BaYCuSe₃ [Cmcm], biaxial ε∥ = -1%, (001) plane; DFT-PBEsol (remark: doubtful); total (electronic + ionic) dielectric constant: 15.8
Ca4P2ClI [R-3m]; DFT-r2SCAN; total (electronic + ionic) dielectric constant: 12.4
rock-salt baria, at p = 2 GPa; DFT-r2SCAN; total (electronic + ionic) dielectric constant: 48.3; vs lab value: BaO (Fm-3m) at ambient pressure: static permittivity = 34 (dielectric measurement up to radio frequencies)
YRhF₆ [R3̄]; DFT-r2SCAN; total (electronic + ionic) dielectric constant: 5.7
Li₇TaO₆ [R3], -2.25% biaxial strain parallel to (112̄0), zero out-of-plane strain; DFT-PBEsol; total (electronic + ionic) dielectric constant: 11.6
CsHS (cesium bisulfide) [P2₁/m]; DFT-r2SCAN; total (electronic + ionic) dielectric constant: 6.5
wurtzite magnesium monoxide [P6₃mc]; DFT-r2SCAN; total (electronic + ionic) dielectric constant: 5.8; vs lab value: MgO (phase not stated): static permittivity = 9.65 (298 K, 10 kHz to 1 MHz)
SrPbAlNbO₆ [F4̄3m]; DFT-PBEsol; total (electronic + ionic) dielectric constant: 73.4
FrK₂F₃ [P3̄m1], uniaxial strain ∥ [0001]: -1.2%; DFT-r2SCAN; total (electronic + ionic) dielectric constant: 7.1
CaB₂SiO₆ [R3̄], +2% biaxial strain parallel to (112̄0), zero out-of-plane strain; DFT-PBEsol; total (electronic + ionic) dielectric constant: 9.8
HgGaAlS₃Se [P1], biaxial ε∥ = -1%, (010) plane; DFT-r2SCAN; total (electronic + ionic) dielectric constant: 10.9
CaBeF₄ (calcium tetrafluoroberyllate) [I4₁/a]; DFT-r2SCAN; total (electronic + ionic) dielectric constant: 7.0